Calculated properties

According to PBEsol+D3, Li2BeSnS4 (I-4) has an orientationally averaged effective hole mass (harmonic average) of 0.612 m_e.

According to MACE-MPA-0+D3(BJ) (machine-learned potential), ordered Hf₀.₅Zr₀.₅Br₄ (No. 3) has a bulk modulus B of 11 GPa.

According to DFT (PBEsol), CaB2TiO6 (R-3c) (remark: doubtful) has an electron effective mass m* of 3.76 m_e.

At the PET-OMat-S (machine-learned potential) level, Ga3AlPBi3 (Amm2) shows an average volume per atom of 30 Å³ per atom.

At the OFR2 level, Y3PdAg2 (P-3m1) shows an electronic density of states near the Fermi level (within about 0.2 eV) of 0.653 states/eV per atom.

At the DFT (PBEsol) level, Sc3ZnGa3Ge2 (P-62m) shows a lowest zone-center optical phonon frequency (negative if imaginary) of 86.87 cm-1, a phonon-induced electrical resistivity parallel to the basal plane at 300 K of 46.60 μΩ cm, a phonon-limited resistivity along the c axis at 300 K of 48.52 μΩ cm, a dimensionless electron–phonon coupling λel-ph of 0.391 and an electronic MFP λe (T = 300 K) of 4.795 nm.

According to PET-MAD-S 1.6 (machine-learned potential), MgWS₄ (No. 13) (under biaxial strain of -1.5% in the (100) plane) has an average volume per atom of 20 Å³ per atom.

According to hybrid DFT (HSE06), MoNi₅ (No. 189) has a lowest zone-center optical phonon frequency (negative if imaginary) of 130.4 cm-1.

According to HSE12s+SOC, TaNbPt (Fmmm) has an electronic density of states near the Fermi level (within about 0.2 eV) of 0.590 states/eV per atom.

At the DFT (LDA) level, inverse Heusler Mn2RuSn (F-43m) (remark: doubtful) shows a calculated band gap Eg of 0.0 eV.

According to DFT (PBEsol), CaZrSiGeO₇ (No. 1) has an electron effective mass m* of 0.57 m_e.

At the PET-MAD-S 1.6 (machine-learned potential) level, Ba₂SrY (No. 47) (remark: without LO-TO splitting) shows a highest optical phonon frequency at Γ of 106 cm-1.

According to r²SCANh+SOC, wurtzite CdTe (P63mc) (+2% biaxial strain in the (11-20) plane) has an average volume per atom of 36 Å³ per atom. When unstrained CdTe (F-43m) is measured, the volume is 34.01 Å³/atom (diffraction).

At the PET-OMAD-S (machine-learned potential) level, Ag₃SbTe₃ (No. 161) shows a G_VRH of 13.28 GPa, a Hill-averaged Young's modulus of 35.60 GPa, a stiffness matrix element C11 of 59.21 GPa, a stiffness matrix element C12 of 36.28 GPa, a stiffness matrix element C13 of 24.69 GPa and a stiffness matrix element C33 of 49.80 GPa.

At the r²SCAN+D3(BJ)-ATM level, Sr₂ZnO₂Br₂ (No. 12) (in the Sr₂ZnO₂I₂ lattice) shows a calculated Eg (direct) of 4.098 eV.

According to optB88-vdW, YHSe₂ (No. 31) has an orientationally averaged effective hole mass (harmonic average) of 0.504 m_e.